{"compound": "FeAl6", "space_group": "Cmcm", "method": "revTPSS", "D_calc [g cm⁻³]": 3.51, "density of states at the Fermi energy [per eV per atom]": 0.34, "experiment": "density 3.407 g/cm³ (X-ray)"}
{"compound": "FeTaSe3", "space_group": "P21/m", "method": "r2SCAN+rVV10", "calculated band gap [eV]": 0.0}
{"compound": "PbSnO3", "space_group": "I4/m", "method": "r²SCAN", "average volume per atom [Å3/atom]": 17, "experiment": "PbSnO3 (Fd-3m): volume 15.39 Å³/atom (diffraction)"}
{"compound": "Al2Ge2O7", "space_group": "C2/c", "method": "a search for hops corrected in HSE06 (with a learned potential, which alone relaxed some or all structures)", "HSE06-calculated migration energy Em of Cu_i along the easiest route [eV]": 0.409}
{"compound": "Cu2InO4", "space_group": "I41/a", "system": "compare: mixture", "method": "LDA", "band gap calculated within the local density approximation [eV]": 0.00}
{"compound": "Ta2Ni5", "space_group": "Ibam", "system": "(110) facet", "method": "r²SCAN", "r2SCAN E_ads(CH4, molecular) [eV]": -0.13}
{"compound": "CaMg15B144N16", "space_group": "R3m", "method": "HSE06", "calculated band gap [eV]": 2.2}
{"compound": "BiGaO2", "space_group": "P6_3/mmc", "method": "r²SCAN", "ΔEf [eV per atom]": -1.4}
{"compound": "GaSe2", "space_group": "P-1", "system": "neutral Se vacancy", "method": "r²SCAN", "change in net magnetic moment per vacancy [μB]": 0.00}
{"compound": "Ga2GeTe", "space_group": "I-42d", "system": "(110) surface", "method": "r²SCAN", "remark": "on (110), nearest to Ga and Ge", "ΔE‡_diss from H2(g) (r²SCAN) [eV]": 0.809, "ETS for H2 dissociation in r2SCAN [eV]": 0.81}
{"compound": "Hg4Te3Se", "space_group": "Pmn2_1", "system": "(210) facet", "method": "r2SCAN+rVV10", "surface formation energy [J m⁻²]": 0.2}
{"compound": "AgCuCdSiS4", "space_group": "I-4", "method": "DD-r2SCANH with spin-orbit coupling", "calculated band gap [eV]": 2.3}
{"compound": "Cd2TeSe", "space_group": "P-4m2", "system": "(112) facet", "method": "r2SCAN+rVV10", "surface formation energy [J m⁻²]": 0.4}
{"compound": "Ca2CoSi2O7", "space_group": "P-421m", "method": "r2SCAN+U", "magnetic moment [μB/atom]": 0.0}
{"compound": "α-SnS", "system": "temperature: 300, carriers: holes, doping: 19", "method": "r²SCAN", "optical dielectric constant (AMSET input)": 12.4}
{"compound": "scheelite GdVO4", "method": "r2SCAN+U", "maximum local magnetic moment [μB]": 6.89, "magnetic polarization J [T]": 0.00, "energy gain of the FM state over the most stable alternative spin configuration [meV per magnetic atom]": -1}
{"compound": "Ca2BiO2(AsO4)", "space_group": "Cmc2_1", "system": "neutral Bi vacancy defect", "method": "r²SCAN", "change in net magnetic moment per vacancy [μB]": 1}
{"compound": "YTa3N6", "space_group": "P2_1/m", "method": "r²SCAN", "elastic shear modulus [GPa]": 121, "Young's modulus [GPa]": 310}
{"compound": "Mg4Ta6O19", "space_group": "I23", "method": "r2SCAN+rVV10", "ΔEf [eV per atom]": -3.0}
{"compound": "Y2Pt7Al12", "space_group": "P-6", "method": "r²SCAN", "ΔEf [eV per atom]": -1.1}
{"compound": "PtVO4", "space_group": "I4_1md", "method": "r2SCAN+U", "ΔEf [eV per atom]": -1.6}
{"compound": "Ba7TiN6", "space_group": "Pbcn", "method": "r2SCAN+rVV10", "average volume per atom [Å3/atom]": 22}
{"compound": "Nb4CoGe", "space_group": "P4/mcc", "method": "r²SCAN", "D_calc [g cm⁻³]": 8.53, "energy relative to the most stable decomposition products [meV/atom]": 34, "E_coh per atom [eV per atom]": 5.99, "density of states at the Fermi energy [per eV per atom]": 0.81}
{"compound": "ZnSbO3", "space_group": "R3", "method": "r2SCAN+rVV10", "D_calc [g cm⁻³]": 6.67, "energy relative to the most stable decomposition products [meV/atom]": 163, "E_coh per atom [eV per atom]": 4.06}